| formula | symmetry | method | remark | net spin moment [Bohr magnetons per atom] | experiment |
|---|---|---|---|---|---|
| HfSb | P2_13 | r2SCAN | - | 0.00 | - |
| Cu6Cr3RhMo4O24 | R-3 | r2SCAN | - | 0.08 | - |
| Al3Si9O3N13 | P63/m | r2SCAN | - | 0.00 | - |
| PbSnTeSe | P4/nmm | r²SCAN+rVV10 | - | 0.00 | - |
| GaAlGe2Si4Te2 | P3m1 | r²SCAN+rVV10 | - | 0.00 | - |
| Cs2SnCl4 | I4/mmm | r²SCAN+rVV10 | - | 0.00 | - |
| Mg2GaSbN4 | Pmn2_1 | r2SCAN | - | 0.00 | - |
| GaAl3 | Pm-3m | revTPSS | - | 0.00 | - |
| Ti2Ta2AlC3 | P6_3/mmc | r2SCAN | - | 0.00 | - |
| Cs3CuSnTe4 | P2_12_12_1 | r2SCAN | - | 0.00 | - |
| SrDyAuTe3 | Pnma | r²SCAN+rVV10 | 4f moments left out | 0.00 | - |
| YTiTaO6 (yttrium titanium tantalum oxide) | P312 | r2SCAN | - | 0.00 | - |
| FeAl2Si | P42/mnm | r2SCAN | - | 0.23 | - |
| La2FeRhO6 | P2_1/c | r2SCAN | the magnetic order is undecided | 0.50 | - |
| MnCo3 | P4/mmm | r2SCAN | - | 2.26 | Co0.75Mn0.25 (alloy, Fm-3m): saturation moment per atom = 0.5 μB (magnetisation) |
| LiCaAg2 | Fm-3m | r2SCAN | - | 0.00 | - |
| Hf2BTe | P6_3/mmc | r²SCAN+rVV10 | - | 0.00 | - |
| Ba2Pb3O8 | C2/m | r2SCAN | - | 0.00 | - |
| Tl2SiO3 | Cmc2_1 | r2SCAN | - | 0.00 | - |
| Cu2MgO4 | P2/c | r2SCAN | - | 0.00 | - |
| CuAl3Se | P-3m1 | r2SCAN | - | 0.00 | - |
| RbTeO3 | I4mm | r2SCAN | - | 0.00 | - |
| RuSb4 | P2_1/c | r²SCAN+rVV10 | - | 0.00 | - |
| Sr3LaO4 | Pm-3m | r2SCAN | - | 0.00 | - |